First-principles data

According to LDA, AlB3As4 [Imm2] (at 1.5 gigapascals) has a volume of 15.1 Å³/atom. At the PBEsol level, TiSi2 [I4/mmm] shows a volume of 13.9 Å³/atom. In the lab, TiSi2 (Fddd) shows a volume of 14.14 Å³/atom (diffraction). At the r2SCAN level, Zn3Mg4O7 [R-3m] (-1.2% isotropic strain within the (0001) plane) shows a volume of 9.3 Å³/atom. At the PBE level, Hg3Cd5S7Se [R3m] (uniaxially strained by +4.5% along [0001]) shows a volume of 27.4 Å³/atom. According to optB88-vdW, NiO [P4/nmm] has a volume of 10.5 Å³/atom. In experiments on NiO (Fm-3m), the volume is 9.12 Å³/atom (diffraction). According to PET-MAD-S 1.6+D3(BJ) (machine-learned potential), trigonal Se [P3221] (remark: doubtful: it relaxed to a cell whose proportions differ from the given one's by over 8%) has a volume of 27.6 Å³/atom. Measurements on it find a volume of 26.10 Å³/atom (diffraction). At the GFN1-xTB (tight binding) level, GeSi3 [P3m1] (at 2 gigapascals) shows a volume of 22.0 Å³/atom. At the PET-OMat-S (machine-learned potential) level, MnSe [P63/mmc] (at 4 gigapascals) (remark: not the ground state) shows a volume of 17.3 Å³/atom. As measured, MnSe (P63mc) at ambient pressure has a volume of 24.70 Å³/atom (diffraction). According to PBE, Mg8S4Se3Te [P3m1] has a volume of 25.7 Å³/atom. According to LDA, PtBrCl [Cc] has a volume of 22.3 Å³/atom. According to PBEsol, TiHfO4 [P21] has a volume of 10.5 Å³/atom. At the SevenNet-0 (machine-learned potential) level, NiCo3Si4 [R3] (uniaxially strained by +3% along [1-100]) shows a volume of 11.1 Å³/atom. According to MACE-MPA-0 (machine-learned potential), TaScBa2O6 [Pmm2] (-3% isotropic strain within the (010) plane) has a volume of 14.0 Å³/atom. At the PBEsol level, AlTi3Co4 [Im-3m] shows a volume of 12.4 Å³/atom. According to MACE-MPA-0 (machine-learned potential), SnSiGe2O8 [P-1] has a volume of 9.9 Å³/atom. At the PBEsol level, Ga2AlAs3 [P3m1] (-1% uniaxial strain along [11-20]) shows a volume of 22.9 Å³/atom. According to PBE, Hf2BiKO6 [Pmm2] (uniaxially strained by -3% along [010]) has a volume of 14.2 Å³/atom. At the PBE level, TaVO4 [Cmmm] (-1% isotropic strain within the (100) plane) shows a volume of 11.1 Å³/atom. According to MACE-MPA-0 (machine-learned potential), Mg4TeSe3 [P-43m] has a volume of 28.7 Å³/atom. According to EAM (force field), Cu9NiPt2 [P4/mmm] (-2% isotropic strain within the (110) plane) has a volume of 11.4 Å³/atom. At the PBE level, V2O3 [R-3m] (at 8 GPa) shows a volume of 15.1 Å³/atom. Measurements on V2O3 (R-3c) at ambient pressure find a volume of 9.86 Å³/atom (diffraction). According to PBEsol, CuW [R-3m] has a volume of 13.9 Å³/atom. According to PBE, ZrPbO3 [I4/m] has a volume of 18.0 Å³/atom. As measured, ZrPbO3 (Pbam) has a volume of 14.27 Å³/atom (100 K, diffraction). According to GFN1-xTB (tight binding), W4S7Se [P3m1] has a volume of 17.3 Å³/atom.